Q: What does optB86b-vdW give for aluminum incorporated on the zinc sublattice (site 1 of 3) in Cd₃Zn₃S₅Te [P3m1] (1 in 9) (remark: doubtful)?
A: The total magnetic moment per cell is 0.440 μ_B and the maximum site-projected spin moment is 0.027 μ_B.

Q: What does DFT-PBEsol give for a (1 0 0)-oriented rutile IrO₂ surface (4.5 Å film)?
A: The work function is 6.00 eV.

Q: What does mBJ give for Na₂Bi₂S₃O [Imm2]?
A: The electron band mass is 0.45 m₀.

In the lab, CrVO4 (Cmcm) shows a volume of 11.38 Å³/atom (diffraction).
Task: estimate the DFT-PBE result for orthorhombic CrVO₄ [Cmcm].
Answer: volume 11.8 Å^3/atom

Q: What does SevenNet-0 (machine-learned potential) give for indium gallium aluminum antimonide (In₂Ga₃AlSb₆) [Pm]?
A: The bulk modulus K is 39 GPa.

Q: What does DFT-r2SCAN give for a neutral oxygen vacancy (site 2 of 4) in bismuth aluminum oxide (Bi₂Al₄O₉) [Pbam] (30-atom cell, from the pure elements) (remark: doubtful: it includes the strain energy of another functional's geometry)?
A: The defect formation enthalpy ΔHf is 7.07 eV.

Experiment gives GeSe (Pnma) a volume of 22.57 Å³/atom (diffraction).
Q: What does DFT (LDA) give for cubic GeSe?
A: The volume is 20.9 Å^3/atom.

Task: estimate the MS2 result for a (111)-cut slab of intermetallic Sc₃Al (about 10 Å thick, with Zr for the outermost Sc).
Answer: work function 4.08 eV

Q: What does r2SCAN+rVV10 give for a neutral O vacancy (next to 3 Hf) in Hf2ZrSnO8 [Pmmm] (24-atom cell, from the pure elements) (remark: doubtful: it includes the strain energy of another functional's geometry)?
A: The defect formation enthalpy ΔHf is 7.65 eV.

Task: estimate the DFT-PBE result for a (1 0 0)-oriented surface of zirconium titanium nitride (ZrTiN₂) [C2/m] (13.3 Å film).
Answer: calculated band gap Eg 0.00 eV

Task: estimate the WC result for the (11-20) surface of Sn2SiGe3 [P3m1] (4.2 Å film, hydrogen-capped).
Answer: calculated direct gap Eg,dir 2.026 eV

Task: estimate the DFT-PBE result for the (10-10) surface of delafossite CuInO2 [R-3m] (4.8 Å film).
Answer: E_surf 1.28 J m⁻²

Task: estimate the WC result for tungsten molybdenum oxide (W₃MoO₁₂) [P4].
Answer: calculated largest eigenvalue gap in the neighborhood of the Fermi level 0.648 eV and calculated E_gap (HOMO-LUMO) 0.648 eV

Task: estimate the HSE06@PBE result for a (1 0 0)-oriented surface of yttrium aluminum oxide (YAlO₃) [Pnma] (8.0 Å film).
Answer: E_vac − E_VBM 7.55 eV

Task: estimate the DFT-PBE result for Sn substituting for As (12-fold site) in K5Sr2As3 [Fmmm] (1 in 9).
Answer: cell parameter a 7.757 Å, unit cell dimension b 7.762 Å, c-axis length 25.30 Å, avg. dopant–NN distance (12 neighbors) 3.823 Å and relative change in volume per atom 3.227 %

When SnSe2 (P-3m1) is measured, the volume is 25.74 Å³/atom (diffraction).
Q: What does PET-OMat-S+D3(BJ) (machine-learned potential) give for 1T-SnSe₂?
A: The volume is 25.7 Å^3/atom.